When rhombohedral GaLaO3 (+1.5% biaxial strain parallel to (0001)) is calculated with SCAN, the calculated bandgap is 4.07 eV. When unstrained GaLaO3 (Pnma) is measured, the band gap is 4.4 eV.
We ran HSE06 on NbO4Ti in P-4m2 (under an applied pressure of 1.5 GPa) and found that its calculated bandgap is 0.00 eV.
We ran PBE0@PBE on ordered In0.125Ga0.625Al0.25Se in P3m1 and found that its calculated bandgap is 2.24 eV.
We ran PBE on rock-salt BrTl and found that its calculated bandgap is 2.30 eV. Measurements on BrTl (CsCl type, Pm-3m) find a band gap of 2.68 eV.
We ran LDA on B2GaN2P in P3m1 and found that its calculated bandgap is 0.73 eV.
We ran PBEsol on ZrTaNb4N6 in P3m1 (at 20 GPa) and found that its calculated bandgap is 0.00 eV.
We ran PBE on Sr2PbNbO6 in P4mm and found that its calculated bandgap is 0.00 eV.
When TiSi3O8 in C2/m is calculated with revTPSS, the calculated bandgap is 1.79 eV.
When ordered Hf0.25Zr0.25Ti0.5Se2 in Pmm2 (+2% biaxial strain parallel to (001), zero out-of-plane strain) is calculated with GFN1-xTB (tight binding), the calculated bandgap is 0.00 eV.
When Ga4Al2N3P3 in P3m1 (at 6 GPa) is calculated with LDA, the calculated bandgap is 0.00 eV.
We ran HSE06@PBE on ordered Si1.5Ge1.5N4 in R3 and found that its calculated bandgap is 4.61 eV.
When cubic perovskite CsCdF3 in Pm-3m is calculated with PBE+D4, the calculated bandgap is 3.28 eV.